Calculated properties

Calculations on Pb₃CdTe₄ in No. 166 with DFT (PBEsol) yield a lattice constant a of 4.481 Å and a lattice constant c of 43.71 Å.
Calculations on the (010) face of ZrWSi in No. 46 (12.5 Å thick) with DFT (PBEsol) yield a surface energy of 2.9 J/m2.
With DFT (PBEsol), we obtain for the (100) face of BaTe₃ (barium tritelluride) in No. 113 (15.8 Å thick) a mean distance to the nearest neighbour of 3.122 Å, a distance between the film's outermost nuclei of 15.12 Å and a shortest distance between two atoms of 2.966 Å.
When NaTaO3 (Pnma) is measured, the volume is 12.54 Å³/atom (diffraction). With DFT (PBEsol), we obtain for tetragonal sodium tantalum oxide in No. 127 a volume of 12 Å³/atom.